Calculated properties

- VMnFeCo (space group F$\bar{4}$3m, #216), $\mathrm{Co_{V}}^{0}$, vs. pure elements, 32 atoms/cell: PET-OMat-S (machine-learned potential) formation enthalpy 0.35 eV
- Ti$_2$NbVO$_8$ (space group Imm2, #44), (010) surface, 9.8 Å thick: MS-B86bl work function φ 5.13 eV
- Ti$_4$GeSb$_7$ (space group Pm, #6), $\mathrm{V_{Ti}}^{0}$ (site 4 of 4), 24-atom supercell: HSE06 DOS near E$_F$ (about ±0.4 eV) 0.366 states/eV per atom
- NbSn2S4Se2 (space group C2/m), neutral S vacancy (next to 3 Sn), 27-atom cell: HSE06+D3(BJ) DOS near E$_F$ (about ±0.4 eV) 0.168 states/eV per atom
- CoPt9Ni2 (space group P4/mmm): r2SCAN lattice parameter a 3.856 angstrom, unit cell dimension c 11.58 angstrom
- K$_3$Zn$_2$F$_7$ (space group I4/mmm, #139), $\mathrm{Ca_{K}}$ (12-fold site), site fraction 1/6: HSE06 (remark: doubtful: it includes the strain energy of another functional's geometry) substitution energy 0.63 eV
- AlIn$_2$As$_3$ (space group Cmc2$_1$, #36): PET-OMat-S (machine-learned potential) Hill shear modulus 29.07 GPa, Young's modulus E in the Hill approximation 73.91 GPa, mixing energy relative to InAs and AlAs in the P63mc structure 2.764 meV per atom, Poisson's ratio (Hill) 0.271, empirical-model Hv 4.389 GPa, v$_L$ (polycrystal) 4.361 km/s
- CaZnP (space group C2/m), (001) surface, 12.5 Å film: N12 calculated E$_{gap}$ 0.88 eV
- CoGa$_4$Al (space group I4/mcm, #140): rMS-RPBEl DOS near E$_F$ (about ±0.4 eV) 0.382 states/eV per atom
- Pd$_2$AuGa$_2$ (space group P4/mbm, #127), (100) surface, 3.6 Å thick: PET-OMat-S (machine-learned potential) specific surface energy 1.02 J/m2
- CsSrBiBr6 (space group P312): HSE06 (remark: doubtful: it includes the strain energy of another functional's geometry) formation enthalpy -1.64 eV per atom
- alpha′-Ag$_3$In (space group Pm$\bar{3}$m, #221), $\mathrm{Gd_{Ag}}$, site fraction 1/24: PBEsol lattice parameter a 4.176 angstrom, average bond length at the dopant site (12 nearest neighbors) 3.043 angstrom, relative change in mean atomic volume 2.742 %
- TaNbInC (space group P$\bar{6}$m2, #187), (11$\bar{2}$0) surface, 6.3 Å thick: HISS work function φ 3.80 eV
- FrTlCl$_3$ (space group Fm$\bar{3}$m, #225), (110) surface, 15.6 Å thick: r2SCAN+D4 ionization energy 6.21 eV
- BaCuO$_2$ (space group P3$_1$21, #152): r2SCAN formation enthalpy -1.76 eV per atom
- CsY$_2$TlSe$_4$ (space group P$\bar{6}$m2, #187), (11$\bar{2}$0) surface, 4.1 Å thick: HSEsol calculated E$_{gap}$ 3.25 eV
- double perovskite Sr$_2$AlNbO$_6$, $\mathrm{P_{O}}$, site fraction 1/24: PBEsol total spin magnetic moment of the cell 1 μB, largest on-site spin moment 0.314 μB
- TlCoCl$_3$ (space group P6$_3$/mmc, #194), (10$\bar{1}$0) surface, 5.9 Å thick: PBEsol+DMFT largest paramagnetic-state d-shell local moment at long times 2.872 μB, largest instantaneous d-electron local moment 2.895 μB
- Sr$_3$ZnIn (space group Cmcm, #63), (010) surface, 10.8 Å thick: r2SCAN (remark: doubtful: it includes the strain energy of another functional's geometry) specific surface energy 0.32 J/m2
- tetragonal rutile VO$_2$: LDA total magnetic moment per atom 0.31 Bohr magnetons per atom
- Ag2BiO3 (space group Pnn2), Br substituting for O (site 1 of 3), 1 in 12: GW (G0W0@r2SCAN) calculated largest energy gap near the Fermi level 0.719 eV, calculated ε(lowest unoccupied) − ε(highest occupied) 0.702 eV [experiment: undoped Ag2BiO3 (orthorhombic Pnn2): band gap 1.25 eV (ceramic, spectroscopic ellipsometry)]
- Zn$_4$S$_3$Te (space group P$\bar{4}$m2, #115), $\mathrm{V_{S}}^{0}$ (site 1 of 2), vs. pure elements, 32 atoms/cell: MACE-MPA-0 (machine-learned potential) formation enthalpy 3.58 eV
- BaMgS2 (space group Pmmn), (001) surface, 9.4 Å film: mBEEF ionization energy 4.78 eV
- MgAgCu$_2$ (space group I4/mmm, #139), (100) surface, 3.8 Å thick: r2SCAN mean nearest-neighbor separation 2.533 angstrom, separation of the film's two opposite outermost atomic planes 2.357 angstrom, minimum nearest-neighbour distance 2.420 angstrom
- Cs2RbAg3As2 (space group R-3m): WC atomic volume 31.0 Å3/atom
- Zr2CoGe2 (space group C2/m): r2SCAN lattice parameter a 9.881 angstrom, b-axis lattice constant 3.961 angstrom, unit cell dimension c 9.654 angstrom, lattice angle β of the conventional cell 117.4 °
- Co$_2$NiCu (space group P3m1, #156): SevenNet-0 (machine-learned potential) Hill shear modulus 56.49 GPa, Young's modulus E in the Hill approximation 150.5 GPa, elastic modulus C$_{11}$ 283.0 GPa, elastic modulus C$_{12}$ 147.6 GPa, elastic modulus C$_{13}$ 76.78 GPa, elastic modulus C$_{33}$ 213.4 GPa
- TaRhCoZn (space group I$\bar{4}$m2, #119), (100) surface, 8.0 Å thick: LDA work function φ 4.50 eV
- Ti$_4$InGeC$_2$ (space group P$\bar{6}$m2, #187), (11$\bar{2}$0) surface, 4.6 Å thick: r2SCAN+SOC work function φ 3.59 eV
- Y5Sb3 (space group P63/mcm), La substituting for Y (15-fold site), 1 in 20: PET-MAD-S 1.6 (machine-learned potential) substitution energy 0.14 eV
- PrAgSb$_2$ (space group P4/nmm, #129): PET-OMat-S (machine-learned potential) atomic volume 26.2 Å3/atom
- TiPtAu (space group I4mm), (110) surface, 4.7 Å film: r2SCAN+SOC work function φ 4.64 eV